C14H10O2N2Br2 (P-1): calculated and measured properties

Volume. Calculations give 10.84 Å³/atom with r2SCAN+rVV10. In the lab it is 11.59 Å³/atom (297 K, diffraction).